Computed values

crystal	space group	system	experiment	functional	remark	result
MgZnCd₅O₇	Cm, #8	-	-	r2SCAN meta-GGA	-	average distance d_avg from Zn to the 4 nearest atoms 1.986 Å; average distance d_avg from Cd to the 4 nearest atoms 2.194 Å
Zn₃TeS₂	I2₁2₁2₁, #24	-	-	DFT (PBEsol)	-	lowest zone-center optical phonon frequency (negative if imaginary) 44.42 1/cm
MgZnSe₂	P4̄m2, #115	under biaxial strain of +1.5% in the (001) plane	-	mBJ	-	calculated direct gap Eg,dir 3.157 eV
ilmenite-type ZnGeO₃	-	-	-	DD-RSH-CAM	-	calculated direct gap Eg,dir 6.256 eV
AlB2N3	I-4m2	+2.25% biaxial strain in the (110) plane, other dimensions held	-	HSE12	-	calculated band gap Eg 4.75 eV
open-framework Si (Si24)	-	ε_[010] = +0.8%, uniaxial	unstrained Si (Fd-3m): volume 20.02 Å³/atom (diffraction)	HSE06 hybrid DFT	-	cell volume per atom 21.7 A^3/atom
BeCa₂O₃	Imm2, #44	-	-	r2SCAN+D3(BJ)-ATM	-	effective mass of electrons 0.91 m0
ZnAu2Al	Cm	-	-	HISS+SOC	-	calculated band gap Eg 0.00 eV
Y₂Mn₂IrRuGe₄	C222, #21	-	-	DFT (PBEsol)	-	formation enthalpy -0.64 eV atom⁻¹
BaAgIn2Ge	Imm2	on the lattice of BaMgIn2Ge	-	DFT (PBEsol)	-	avg. NN distance rNN 2.951 Å; average distance from the Ag site to its 4 nearest neighbors 2.857 Å
CaScAu₂Ga₂	P3̄m1, #164	-	-	PET-OMAD-S (machine-learned potential)	-	lowest zone-center optical phonon frequency (negative if imaginary) 63.48 1/cm
In2Ga2S5Se	C2	-	-	DFT-LDA	doubtful: it includes the strain energy of another functional's geometry	formation enthalpy -0.59 eV atom⁻¹